Calculations on SrLaO4 (space group Cm) (+0.75% biaxial strain in the (100) plane) with GGA-PBEsol yield an atomic volume of 15.9 A^3/atom.
With GGA-PBEsol, we obtain for bismuth phosphate (BiPO4) (space group I41/a) an atomic volume of 11.7 A^3/atom. When BiPO4 (P21/m) is measured, the volume is 13.44 Å³/atom (diffraction).
Calculations on Mg3TaN3 (space group Cmcm) with MACE-MPA-0 (machine-learned potential) yield an atomic volume of 13.1 A^3/atom.
Calculations on Cu2CdGeSeSTe2 (space group Cm) with r2SCAN meta-GGA yield an atomic volume of 24.9 A^3/atom.
With r2SCAN meta-GGA, we obtain for HfZr4WN6 (space group P3m1) an atomic volume of 11.6 A^3/atom.
With GGA-PBEsol, we obtain for InAlSb2 (space group P3m1) (-0.75% biaxial strain in the (0001) plane) an atomic volume of 31.5 A^3/atom.
Calculations on GaAl3N3P (space group Cm) with HSE12 yield an atomic volume of 12.7 A^3/atom.
With r2SCAN meta-GGA, we obtain for Ti4VMo3C4 (space group R3m) an atomic volume of 12.5 A^3/atom.
With r2SCAN meta-GGA, we obtain for K4ZnSb2 (space group R-3m) (+1% (10-10) biaxial strain) an atomic volume of 43.4 A^3/atom.
Calculations on RbY2TlS4 (space group P-6m2) with GGA-PBEsol yield an atomic volume of 25.7 A^3/atom.
Calculations on Ti2Se (space group P63/mmc) with HISS yield an atomic volume of 17.0 A^3/atom. Measurements on Ti2Se (Pnnm) find a volume of 16.46 Å³/atom (diffraction).
Calculations on ordered InAs0.8Sb0.2 (space group R3m) with r2SCAN meta-GGA yield an atomic volume of 29.8 A^3/atom.
Calculations on Hg6Se4TeS (space group Cm) with Stillinger-Weber (force field) yield an atomic volume of 28.5 A^3/atom.
Calculations on Mn2PtNi9 (space group P-3m1) with r2SCAN meta-GGA yield an atomic volume of 11.5 A^3/atom.
With HSE06 hybrid DFT, we obtain for ordered Hg0.2Cd0.8S0.2Te0.8 (space group R3m) an atomic volume of 33.3 A^3/atom.
Calculations on ordered Cs0.5K0.5NaTe (space group P4mm) with PET-OMAD-S+D3(BJ) (machine-learned potential) yield an atomic volume of 34.3 A^3/atom.
With WC, we obtain for ordered Ga0.5Al0.5P (space group R3m) (at p = 1.5 GPa) an atomic volume of 20.2 A^3/atom.
Calculations on LaNiSb2 (space group P4/nmm) (+1% (110) biaxial strain) with HSE06 hybrid DFT yield an atomic volume of 24.6 A^3/atom.
Calculations on BaIrCuZn (space group R3m) with MACE-MPA-0 (machine-learned potential) yield an atomic volume of 23.3 A^3/atom.
Calculations on rock-salt SiC (space group Fm-3m) with non-SCC DFTB (tight binding) yield an atomic volume of 11.4 A^3/atom. Measurements on SiC (R3m) find a volume of 10.36 Å³/atom (diffraction).
Calculations on palladium dioxide (PdO2) (space group R-3m) with HSE06+D3 yield an atomic volume of 11.6 A^3/atom.
Calculations on Ca2Sb (space group P4/nmm) with r2SCAN meta-GGA yield an atomic volume of 31.4 A^3/atom. In the lab, Ca2Sb (I4mm) shows a volume of 30.04 Å³/atom (diffraction).
With PBEsol+D3(BJ), we obtain for SrLa2Te2F4 (space group I4/mmm) an atomic volume of 19.9 A^3/atom.
Calculations on ordered CdS0.5Se0.5 (space group R3m) (-3% (0001) biaxial strain) with Stillinger-Weber (force field) yield an atomic volume of 25.1 A^3/atom.
With r2SCANh, we obtain for gadolinium orthogallate (GdGaO3) (space group R3c) an atomic volume of 11.1 A^3/atom.
Calculations on PdAu2In (space group P4/mmm) with r2SCAN meta-GGA yield an atomic volume of 17.5 A^3/atom.
With mBEEF, we obtain for Cd5Ag (space group P-6m2) an atomic volume of 20.5 A^3/atom.
With r2SCAN meta-GGA, we obtain for ordered In0.25Ga0.625Al0.125N (space group P3m1) an atomic volume of 12.3 A^3/atom.
Calculations on ordered CdSn0.5Si0.5P2 (space group I-42m) with MACE-MPA-0 (machine-learned potential) yield an atomic volume of 24.1 A^3/atom.
With r2SCAN+rVV10, we obtain for MgZrNi2 (space group Immm) an atomic volume of 14.8 A^3/atom.
Calculations on YAg2Zn2 (space group I4/mmm) with DFT-LDA yield an atomic volume of 17.9 A^3/atom.
With PET-OMAD-S (machine-learned potential), we obtain for potassium tribromide (KBr3) (space group R-3m) an atomic volume of 45.6 A^3/atom.